At the PBE0@PBE level, monoclinic ordered Sn₀.₅Si₀.₅O₂ [P2₁] shows a calculated Eg of 5.5 eV.
According to r2SCAN+rVV10, trigonal ordered W₀.₅Mo₀.₅S₁.₂₅Se₀.₇₅ [P3m1] has a calculated Eg of 0.4 eV.
According to PBE+D3(BJ), MoSSe [P3m1] (+1% biaxial strain in the (0001) plane, other dimensions held) has a calculated Eg of 0.2 eV. In experiments on MoSSe (P3m1), the band gap is 1.96 eV (film, 1 layer, 13 K, scanning tunnelling spectroscopy).
At the PBE level, monoclinic GeSiN₂O [Cm] (ε_[010] = +3%, uniaxial) shows a calculated Eg of 3.2 eV.
At the revPBE level, tetragonal TaHfC₂ [P4/mmm] (at the lattice parameters of TaNbC₂) shows a calculated Eg of 0.0 eV.
At the PBEsol level, rhombohedral AuZn₃SbO₆ [R3̄c] (remark: doubtful: the gap is so narrow that the bands may be crossed or inverted) shows a calculated Eg of 0.0 eV.
At the TPSS level, WP2 [Pa-3] shows a calculated Eg of 0.0 eV. As measured, WP2 (Cmc21) has a band gap of 0 eV (a metal, no gap).
At the PBEsol level, Cs2AgTaS4 [Fddd] (+3% uniaxial strain along [100]) shows a calculated Eg of 2.5 eV.
According to WC, Ti2NbTaSi4 [Pmmm] (-1.6% biaxial strain in the (010) plane) has a calculated Eg of 0.0 eV.
According to PBE+D3(BJ), η-AuSn₄ [Ccce] (biaxial ε∥ = -2.25%, (001) plane) has a calculated Eg of 0.0 eV.
According to PBEsol, ZrV4N5 [Immm] (+2.4% uniaxial strain along [100]) has a calculated Eg of 0.0 eV.
According to PW91, wurtzite CdSe [P6₃mc] (ε_[0001] = +0.5%, uniaxial) has a calculated Eg of 0.5 eV. When unstrained CdSe (P63mc) is measured, the band gap is 1.7 eV (300 K).
At the HSE06 level, vacancy-ordered double perovskite Rb₂TiCl₆ shows a calculated Eg of 3.5 eV.
According to HSE06, tetragonal ordered Hf₀.₅Zr₀.₂₅Ti₀.₂₅O₂ [P4̄2m] (biaxial ε∥ = +0.75%, (001) plane) has a calculated Eg of 5.2 eV.
At the PBEsol level, orthorhombic NbTi₃Si₂Ge₂ [Pmm2] (biaxial ε∥ = +0.8%, (001) plane) shows a calculated Eg of 0.0 eV.
At the PBEsol level, tetragonal Ti₂W₂VN₅ [I4mm] (at the lattice parameters of Ti₂Nb₂VN₅) shows a calculated Eg of 0.0 eV.